Computed values

Experiment gives Mg2GeO4 (Fd-3m) a highest zone-centre phonon of 777 cm⁻¹ (powder, Raman). Calculations on Mg2GeO4 (space group Fd-3m) with PBEsol (remark: without LO-TO splitting) yield a maximum zone-center phonon frequency (no LO-TO splitting) of 743 cm⁻¹.

Calculations on SrZrO3 (space group P63/mmc, no. 194) with RPBE yield a computed Eg (direct) of 3.392 eV.

With PBE+D3(BJ), we obtain for Se (space group C2/m, no. 12) (remark: doubtful) a mean density of states in a window of roughly ±0.2 eV centred on EF of 0.172 states/eV per atom.

With PBEsol, we obtain for MnNiF4 (space group Cmmm, no. 65) ((001) in-plane biaxial strain of -2%) a cell volume per atom of 11.5 Å3/atom.

With GFN1-xTB (tight binding), we obtain for ordered W0.75Mo0.25Se2 (space group Imm2, no. 44) ((010) in-plane biaxial strain of -1.5%) a cell volume per atom of 18.5 Å3/atom.

Calculations on InAl3AsBi3 (space group Cm, no. 8) with r2SCAN yield a length of lattice vector a of 14.69 angstrom, a b of 4.439 angstrom, a c lattice constant of 7.710 angstrom, a volumetric mass density of 6.020 g/cc, an average nearest-neighbor distance ⟨dNN⟩ of 2.642 angstrom and a β angle of the conventional unit cell of 100.0 °.

Calculations on Rb3TaNb2O9 (space group Cm, no. 8) with PBE yield a computed Eg (direct) of 2.546 eV.

Calculations on RbCaBr2I (space group Pmma) with r2SCAN+D4 (remark: doubtful) yield a directionally averaged hole effective mass (harmonic mean) of 1.022 m_0.